{"compound": "Ga2 S1 Se1", "space_group": "No. 187", "system": "-1.6% uniaxial strain parallel to [11-20]", "method": "HSE06@PBE", "calculated direct band gap [eV]": 1.923}
{"compound": "S1 Se3 Sn1 Zr1", "space_group": "No. 156", "system": "under biaxial strain of +2% in the (0001) plane, other dimensions fixed", "method": "HSE06@PBE", "calculated direct band gap [eV]": 1.846}
{"compound": "rutile MgF2", "space_group": "P42/mnm", "system": "at 10 GPa", "method": "r2SCAN", "calculated direct band gap [eV]": 8.669, "expt.": "MgF2 (P42/mnm) at ambient pressure: band gap = 12.4 eV (reflectance)"}
{"compound": "As1 Ga6 P5", "space_group": "No. 25", "system": "+1.6% isotropic strain within the (100) plane", "method": "HSE06@PBE", "calculated direct band gap [eV]": 1.741}
{"compound": "S1 Se1 Si1", "space_group": "No. 156", "system": "[1-100], [0001] shear strain component = +1.5%", "method": "GW (G₀W₀@PBE)", "calculated direct band gap [eV]": 2.275}
{"compound": "Ge1 N4 Si2", "space_group": "No. 6", "system": "uniaxial [010] strain of +3%, laterally clamped", "method": "PBE+D3", "calculated direct band gap [eV]": 3.554}
{"compound": "Ga1 Ge1 In1 O4", "space_group": "No. 160", "method": "B3LYP", "calculated direct band gap [eV]": 3.374}
{"compound": "zinc-blende GaN", "space_group": "F-43m", "system": "+1.2% biaxial strain in the (001) plane", "method": "PBE", "calculated direct band gap [eV]": 1.635, "expt.": "unstrained GaN (zincblende, F-43m): band gap = 3.23 eV (298 K)"}
{"compound": "rutile-type ZrO2", "method": "HSE06@PBE", "calculated direct band gap [eV]": 5.683, "expt.": "ZrO2 (monoclinic, P21/c): smallest direct gap = 5.3 eV (electron energy loss spectroscopy)"}
{"compound": "Cd4 S1 Se3", "space_group": "No. 8", "system": "+3% uniaxial strain parallel to [010]", "method": "RPBE", "calculated direct band gap [eV]": 0.764}
{"compound": "Li2 O4 Se1", "space_group": "No. 63", "method": "HSE06@PBE", "calculated direct band gap [eV]": 5.776}
{"compound": "Al1 Cs2 I6 Li1", "space_group": "No. 123", "method": "PBEsol", "remark": "doubtful: the gap is so narrow that the bands may be crossed or inverted", "calculated direct band gap [eV]": 0.491}
{"compound": "O2 Rb1 Sc1", "space_group": "No. 194", "method": "HSEsol", "calculated direct band gap [eV]": 5.457}
{"compound": "Hf3 Se8 Ti1", "system": "ultrathin sheet, in-plane uniaxial ε = +0.5%, ⊥ shortest lattice translation", "method": "PBEsol", "calculated direct band gap [eV]": 0.172}
{"compound": "Ge1 Hf2 O8 Zr1", "space_group": "No. 115", "system": "1.5 GPa", "method": "LDA", "calculated direct band gap [eV]": 0.889}
{"compound": "S3 Se3 Sn2 Ti1", "space_group": "No. 156", "method": "HSE06", "calculated direct band gap [eV]": 1.072}
{"compound": "Ge1 Si1", "space_group": "No. 164", "method": "PBEsol", "remark": "doubtful: the gap is so narrow that the bands may be crossed or inverted", "calculated direct band gap [eV]": 0.237}
{"compound": "CaSrTi2O6", "space_group": "P4mm", "method": "PBE", "calculated direct band gap [eV]": 2.492}
{"compound": "P1 S3 Sn1", "system": "ultrathin sheet", "method": "PBE", "calculated direct band gap [eV]": 1.720}
{"compound": "HfZr2TiO8", "space_group": "Pm", "system": "+3% biaxial strain in the (001) plane", "method": "WC", "calculated direct band gap [eV]": 3.401}
{"compound": "cubic BaTiO3", "system": "+1.2% isotropic strain within the (001) plane", "method": "GW (G₀W₀@LDA)", "calculated direct band gap [eV]": 3.183, "expt.": "unstrained BaTiO3 (Pm-3m): band gap = 3.41 eV (thermal gap from high-temperature equilibrium conductivity (above 600 C), conductivity minimum vs PO2)"}
{"compound": "Ag1 As1 Ca1", "space_group": "No. 194", "method": "HSE06", "calculated direct band gap [eV]": 0.432}
{"compound": "w-BN", "method": "GW (G₀W₀@LDA)", "calculated direct band gap [eV]": 10.35, "expt.": "BN (hexagonal (layered), P63/mmc): smallest direct gap = 6.42 eV (film, 300 K, photocurrent excitation spectroscopy)"}
{"compound": "Se1 Te1 W1", "system": "ultrathin sheet", "method": "HSE06", "calculated direct band gap [eV]": 1.820}
{"compound": "Hf1 O6 Pb2 Ti1", "space_group": "No. 99", "method": "rev-vdW-DF2", "calculated direct band gap [eV]": 2.878}
{"compound": "Mo1 S3 Se5 W3", "space_group": "No. 156", "system": "-1% uniaxial strain parallel to [11-20]", "method": "HSE06@PBE", "calculated direct band gap [eV]": 1.991}
{"compound": "S3 Sb4 Se1 Te2", "system": "ultrathin sheet, in-plane uniaxial ε = -2.4%, ⊥ shortest lattice translation", "method": "HSE06@PBE", "calculated direct band gap [eV]": 1.278}
{"compound": "Ba2LaAg5Se6", "space_group": "C2/m", "method": "HSE06@PBE", "calculated direct band gap [eV]": 2.163}
{"compound": "Li3VO4", "space_group": "Pnma", "method": "B3LYP", "calculated direct band gap [eV]": 5.795, "expt.": "Li3VO4 (Pmn21): optical gap = 3.87 eV (single crystal, UV-visible transmission edge)"}
{"compound": "Li2NbAsO6", "space_group": "R-3", "method": "PBE", "calculated direct band gap [eV]": 2.874}
{"compound": "Cd1 S2 Zn1", "space_group": "No. 156", "system": "+1.5% uniaxial strain parallel to [1-100]", "method": "GW (G₀W₀@PBE)", "calculated direct band gap [eV]": 2.209}
{"compound": "M-type LuTaO4", "space_group": "No. 15", "method": "HSE06@PBE", "calculated direct band gap [eV]": 6.096}